Compound & Space group & Case & Theory & Remark & Largest local spin magnetic moment μ_spin [μ_B] & lab value \\
\hline
trigonal indium antimonide & P3m1 & neutral antisite indium on the antimony sublattice, 36 atoms/cell & DFT (LDA) & - & 0.000 & - \\
Na14Mn2O9 & P-3 & - & DFT-PBEsol & - & 4.080 & - \\
B1 lead telluride & - & indium atom occupying a lead lattice site, 1 out of 16 & hybrid DFT (HSE06) & - & 0.221 & - \\
trigonal FeCo2 intermetallic & P-3m1 & (11-20)-oriented surface, 4.9 Å thick film & DFT-PBEsol & - & 2.892 & - \\
WMoO6 & P4cc & N substituting for O (next to 1 W), 1 in 24 & rSCAN & - & 0.541 & - \\
β-cristobalite silica & I-42d & neutral silicon-site vacancy, 24 atoms/cell & DFT (r2SCAN) & doubtful & 0.741 & - \\
cerium(III) oxide & - & (0001) surface slab, approximately 12 Å thick, with S on the outermost O sites & DFT (r2SCAN) & - & 0.949 & - \\
(0001)-oriented ilmenite-type nickel titanate surface & - & 13.8 Å thick film & PBEsol+U & - & 1.716 & - \\
tetragonal Fe5Co4Ni intermetallic & P4/mmm & (110)-oriented surface, 5.9 Å thick film & WC & - & 3.024 & - \\
monoclinic hafnium titanium vanadium oxide (HfTi2VO8) & Pm & - & rSCAN & - & 0.738 & - \\
alpha-manganese(II,III) oxide & - & - & DFT-PBEsol & not the ground state; doubtful: the moment doesn't fit the electron count, so bands are partly filled on this k-mesh & 4.237 & ordered moment = 3.17 μB (hausmannite, for Mn, 29 K, octahedral B' site) \\
cubic vanadium nickel silicide (VNiSi) & F-43m & (110)-oriented surface, 5.7 Å thick film & DFT-PBEsol & - & 0.385 & - \\
tetragonal VHfZrNbO8 & I-4 & - & DFT (r2SCAN) & - & 1.491 & - \\
rhombohedral Cr2F3Cl3 & R3 & - & LDA+U & - & 2.883 & - \\
tetragonal titanium tantalum oxide (TiTaO4) & I4_1md & (110)-oriented surface, 4.8 Å thick film & DFT (r2SCAN) & - & 0.591 & - \\
Mn2V2O7 & C2/m & - & DFT-PBEsol & - & 4.014 & Mn2V2O7 (alpha, triclinic, P-1): ordered moment = 5.19 μB (single crystal, for Mn, 4 K, single-crystal neutron diffraction refinement) \\
monoclinic Sc2TiSiO7 & Cm & neutral scandium-site vacancy, 33 atoms/cell & DFT-PBEsol & - & 0.412 & - \\
monoclinic manganese phosphorus trisulfide & C2/m & nanosheet, N = 2 layers & r2SCAN+rVV10 & not the ground state & 4.385 & - \\
GeCr2SiTe6 & R3 & - & PBE+D3(BJ) & - & 2.965 & - \\
tetragonal strontium cobalt phosphide (SrCo2P2) & I4/mmm & (101)-oriented surface, 3.5 Å thick film & DFT (r2SCAN) & - & 0.895 & - \\
cubic molybdenum cobalt silicide (MoCoSi) & F-43m & - & AM05 & - & 0.329 & - \\
Sb2MnFeO6 & R3 & - & DFT (r2SCAN) & not the ground state & 3.809 & - \\
Tl2VCS & P-6m2 & (11-20) surface, 3.5 Å film & DFT (r2SCAN) & - & 0.990 & - \\
NiClI & R3m & sheet, 1 layer & DFT (LDA) & - & 1.165 & - \\